Relaxed structures from a DFT study of cubic ZnS (F-43m) with Br on 1.56% of the S sites (4.0×10²⁰ cm⁻³); periodic array of neutral dopants, at the undoped r2SCAN lattice

They can include metastable forms, forms that only their symmetry keeps from distorting, and reference structures, such as a clean host or a free molecule. Many lattices were held, and may come from another functional.

A doped cell (1 Br, 63 S and 64 Zn atoms), relaxed in r2SCAN on the undoped crystal's lattice:
128
Lattice="0 10.7802 10.7802 10.7802 0 10.7802 10.7802 10.7802 0" pbc="T T T"
Zn 2.7 2.693 0.005
Zn 5.386 5.394 0.008
Zn 8.087 8.081 0.005
S 1.348 1.346 1.346
S 4.044 4.042 1.349
S 6.738 6.737 1.349
S 9.435 9.432 1.346
Zn 2.7 0.005 2.693
Zn 0.027 2.698 2.698
Zn 5.392 2.697 2.697
Zn 2.703 5.394 2.691
Zn 8.083 5.388 2.697
Zn 5.386 8.077 2.691
Zn 10.776 8.081 2.693
Zn 8.082 10.753 2.698
S 4.044 1.349 4.042
S 1.358 4.043 4.043
S 6.738 4.043 4.043
S 4.044 6.737 4.043
S 9.432 6.737 4.042
S 6.738 9.423 4.043
S 12.128 9.433 4.031
S 9.453 12.107 4.027
Zn 5.386 0.008 5.394
Zn 2.703 2.691 5.394
Zn 8.083 2.697 5.388
Zn 0.027 5.387 5.387
Zn 5.392 5.388 5.388
Zn 10.772 5.394 5.394
Zn 2.7 8.08 5.392
Zn 8.089 8.077 5.394
Zn 13.456 8.105 5.397
Zn 5.393 10.753 5.387
Zn 10.8 10.761 5.397
Zn 8.255 13.305 5.56
S 6.738 1.349 6.737
S 4.044 4.043 6.737
S 9.432 4.042 6.737
S 1.348 6.74 6.74
S 6.737 6.737 6.737
S 12.127 6.738 6.738
S 4.041 9.432 6.74
S 9.433 9.432 6.738
S 14.823 9.433 6.738
S 12.129 12.128 6.738
S 6.722 12.107 6.758
S 9.453 14.839 6.758
Zn 8.087 0.005 8.081
Zn 5.386 2.691 8.077
Zn 10.776 2.693 8.081
Zn 2.7 5.392 8.08
Zn 8.089 5.394 8.077
Zn 13.456 5.397 8.105
Zn 0.001 8.087 8.087
Zn 5.388 8.08 8.08
Zn 10.782 8.086 8.086
Zn 16.163 8.105 8.105
Zn 2.694 10.779 8.087
Zn 8.092 10.761 8.105
Zn 13.474 10.779 8.086
Zn 5.393 13.478 8.112
Zn 10.8 13.468 8.105
Zn 8.082 16.168 8.112
S 9.435 1.346 9.432
S 6.738 4.043 9.423
S 12.128 4.031 9.433
S 4.041 6.74 9.432
S 9.433 6.738 9.432
S 14.823 6.738 9.433
S 1.348 9.433 9.433
S 6.726 9.433 9.433
S 12.128 9.433 9.433
S 17.529 9.433 9.433
S 4.041 12.126 9.434
S 9.433 12.128 9.433
S 14.823 12.128 9.432
S 6.738 14.823 9.443
S 12.128 14.834 9.433
S 9.435 17.52 9.434
Zn 8.082 2.698 10.753
Zn 5.393 5.387 10.753
Zn 10.8 5.397 10.761
Zn 2.694 8.087 10.779
Zn 8.092 8.105 10.761
Zn 13.474 8.086 10.779
Zn 0.001 10.779 10.779
Zn 5.388 10.785 10.785
Zn 10.782 10.779 10.779
Zn 16.163 10.761 10.761
Zn 8.089 13.471 10.789
Zn 13.456 13.468 10.761
Zn 10.776 16.172 10.785
S 9.453 4.027 12.107
S 12.129 6.738 12.128
S 6.722 6.758 12.107
S 4.041 9.434 12.126
S 9.433 9.433 12.128
S 14.823 9.432 12.128
S 6.737 12.129 12.129
S 12.127 12.128 12.128
S 17.534 12.107 12.107
S 9.432 14.824 12.129
S 14.802 14.839 12.107
S 12.127 17.52 12.126
Zn 8.255 5.56 13.305
Zn 16 13.305 13.305
Zn 5.393 8.112 13.478
Zn 10.8 8.105 13.468
Zn 8.089 10.789 13.471
Zn 13.456 10.761 13.468
Zn 10.772 13.471 13.471
Zn 13.448 16.168 13.478
S 9.453 6.758 14.839
S 6.738 9.443 14.823
S 12.128 9.433 14.834
S 9.432 12.129 14.824
S 14.802 12.107 14.839
S 12.118 14.823 14.823
Br 17.518 14.823 14.823
S 14.802 17.538 14.807
Zn 8.082 8.112 16.168
Zn 10.776 10.785 16.172
Zn 13.448 13.478 16.168
Zn 16 16.341 16.341
S 9.435 9.434 17.52
S 12.127 12.126 17.52
S 14.802 14.807 17.538
S 17.534 17.538 17.538
